Calculated properties

At the DFT-HSE06 level, SrCd2Sb2 (P-3m1) (on the r2SCAN+rVV10 structure) shows a calculated band-gap energy of 0.64 eV.

According to G0W0@r²SCAN+U, Cu2CoSnS4 (I-42m) (on the r2SCAN structure) has a calculated band-gap energy of 1.07 eV.

At the DFT-HSE06 level, hexagonal LuMnO3 (P63cm) shows a calculated band-gap energy of 2.68 eV. Experimentally, it has a band gap of 1.1 eV (single crystal, onset of optical conductivity).

According to LAK, Pr2Te4O11 (C2/c) (on the r2SCAN structure) (remark: 4f levels left out) has a calculated band-gap energy of 4.00 eV.

According to LC-ωPBE, Ba2CuTeO6 (C2/m) (on the r2SCAN structure) has a calculated band-gap energy of 8.67 eV.

At the r²SCANh level, BeBr2 (Ibam) shows a calculated band-gap energy of 6.62 eV.

According to DFT-HSE06, Ba2SmInTe5 (Cmc21) (remark: 4f levels left out) has a calculated band-gap energy of 1.42 eV.

According to PBE0, Ba3P3O10Cl (Pca21) has a calculated band-gap energy of 7.78 eV.

At the DD-r²SCANH level, rock-salt PbTe (Fm-3m) (on the r2SCAN+rVV10 structure) (remark: without spin–orbit coupling, which may invert its bands) shows a calculated band-gap energy of 1.19 eV. Measurements on it find a band gap of 0.3 eV (approximate).

At the PBE0 level, perovskite YTiO3 (Pnma) shows a calculated band-gap energy of 2.92 eV. When it is measured, the band gap is 0.6 eV (single crystal, 4 K, absorption onset).

At the B3LYP level, Li2PbGeS4 (I-42m) (on the r2SCAN structure) shows a calculated band-gap energy of 3.45 eV. In experiments on it, the band gap is 2.41 eV (tetragonal).

At the r²SCAN0 level, BaMn2As2 (I4/mmm) shows a calculated band-gap energy of 1.95 eV. When it is measured, the band gap is 0.86 eV (single crystal, infrared transmission).

According to HSE06+D3, alpha-MgH2 (P42/mnm) has a calculated band-gap energy of 4.88 eV.

At the r²SCAN0 level, Cr2N (P-31m) shows a calculated band-gap energy of 0.44 eV. In experiments on it, the band gap is 0 eV (metallic, no gap).

At the r²SCAN0 level, hexagonal LiIO3 shows a calculated band-gap energy of 6.55 eV. Experiment gives it an optical gap of 4.0 eV (single crystal, approximate one-photon absorption edge).

According to evGW0, defect chalcopyrite HgGa2Se4 (on the r2SCAN+rVV10 structure) has a calculated band-gap energy of 2.24 eV. In the lab, it shows a band gap of 1.95 eV (300 K, unpolarized, optical absorption).

At the HSE06+D3 level, RbSb (P212121) shows a calculated band-gap energy of 1.22 eV. In experiments on RbSb (P212121), the band gap is 0.88 eV.

At the r²SCAN with spin-orbit coupling level, AgInTe2 (I-42d) (on the r2SCAN+rVV10 structure) shows a calculated band-gap energy of 0.40 eV. In experiments on it, the band gap is 1.0 eV.

At the HSE06+D3 level, Rb3Ta2AsS11 (Cc) shows a calculated band-gap energy of 2.77 eV. Experimentally, it has an optical gap of 2.21 eV (powder, electronic absorption spectroscopy).

According to r²SCANh, Tl2CdSnSe4 (I-42m) has a calculated band-gap energy of 1.47 eV. Experimentally, it has a band gap of 1.32 eV (300 K, optical absorption).

According to rVV10, empressite (AgTe) (remark: it relaxed far from the starting structure) has a calculated band-gap energy of 0.37 eV. Measurements on it find a band gap of 0.73 eV (orthorhombic).

At the DD-RSH-CAM level, Na2Ti3O7 (P21/m) (on the r2SCAN structure) shows a calculated band-gap energy of 6.46 eV. In the lab, it shows an optical gap of 3.7 eV (pristine, undoped, UV-vis diffuse reflectance).

At the DFT-HSE06 level, K2O2 (Cmce) shows a calculated band-gap energy of 3.95 eV.

According to HSE06, corrected for spin-orbit coupling, Ba2BiInSe5 (Cmc21) has a calculated band-gap energy of 1.68 eV. In the lab, it shows a band gap of 1.4 eV.

At the r²SCANh level, CoP2 (P21/c) shows a calculated band-gap energy of 0.89 eV. Experimentally, it has a band gap of 0.34 eV (powder, temperature dependence of resistivity).

At the MS2 level, 1T-TiS2 shows a calculated band-gap energy of 0.28 eV. Experiment gives it a band gap of 0.2 eV (approximate, degenerate semiconductor).

According to evGW0, In4Te3 (Pnnm) (on the r2SCAN+rVV10 structure) has a calculated band-gap energy of 0.60 eV. Experiment gives it a band gap of 0.48 eV.

At the QSGW level, cubic Rb2SnBr6 (on the r2SCAN+rVV10 structure) shows a calculated band-gap energy of 4.26 eV.

According to r²SCANh, filled skutterudite CeFe4P12 (Im-3) (on the r2SCAN structure) has a calculated band-gap energy of 1.14 eV. Measurements on it find a band gap of 0.15 eV (optical spectroscopy).

According to PBE0, rock-salt RbH has a calculated band-gap energy of 4.62 eV. As measured, RbH (Fm-3m) has a band gap of 4.91 eV (powder, optical transmission).

According to r²SCANh, otavite (CdCO3) (R-3c) has a calculated band-gap energy of 4.46 eV.

At the G0W0@r²SCAN level, δ-Y2S3 (P21/m) (on the r2SCAN structure) shows a calculated band-gap energy of 2.91 eV. Experiment gives it a band gap of 2.58 eV (monoclinic).